According to PET-MAD-S 1.6+D3(BJ) (machine-learned potential), thorium dioxide (ThO2) (Fm-3m, no. 225) (-1.5% axial strain in the [111] direction) has a volume per atom of 14.5 Å³/atom. In the lab, unstrained ThO2 (Fm-3m) shows a volume of 14.63 Å³/atom (diffraction).
At the DFT-PBEsol level, Sc2As (P-62m, no. 189) shows a volume per atom of 19.3 Å³/atom.
At the DFT-r2SCAN level, Nb3Ru (Immm, no. 71) shows a volume per atom of 16.8 Å³/atom.
At the HSE06+D3(BJ) level, Cd2N2SeS5 (P1, no. 1) shows a volume per atom of 17.9 Å³/atom.
At the r2SCAN+SOC level, stannite BeCu2SnSe4 (I-42m) shows a volume per atom of 21.5 Å³/atom.
According to MACE-MPA-0 (machine-learned potential), Mg2HgZnTe4 (Pmm2, no. 25) ((100) in-plane biaxial strain of -0.8%) has a volume per atom of 33.8 Å³/atom.
At the DFT-HSE06 level, Rh5Zn (Cmmm) shows a volume per atom of 13.6 Å³/atom.
At the HSE12 level, MgZnSSe (Pmm2, no. 25) ((001) in-plane biaxial strain of +1%) shows a volume per atom of 22.9 Å³/atom.
At the r2SCAN+D3(BJ) level, Ga4TeSeS2 (Cm, no. 8) shows a volume per atom of 24.9 Å³/atom.
According to DFT-r2SCAN, zinc-blende SiGe (F-43m) has a volume per atom of 21.3 Å³/atom.
At the r2SCAN+SOC level, Ti2AlSiGe (Imm2, no. 44) shows a volume per atom of 15.4 Å³/atom.
At the Tersoff (force field) level, Ge5Si3 (Cm) (+2% biaxial strain in the (010) plane) shows a volume per atom of 22.2 Å³/atom.
According to DFT-PBEsol, In2B3As4Sb (Cm) has a volume per atom of 19.2 Å³/atom.
According to vdW-DF3-opt2, Pb2MgSnTe4 (P4mm, no. 99) has a volume per atom of 32.1 Å³/atom.
According to DFT-HSE06, Be2Zn2Te3Se (C2, no. 5) has a volume per atom of 24.0 Å³/atom.
At the DFT-PBEsol level, molybdenum mononitride (MoN) (P63/mmc, no. 194) (+0.5% axial strain in the [0001] direction) shows a volume per atom of 9.8 Å³/atom. When unstrained MoN (P63mc) is measured, the volume is 10.01 Å³/atom (diffraction).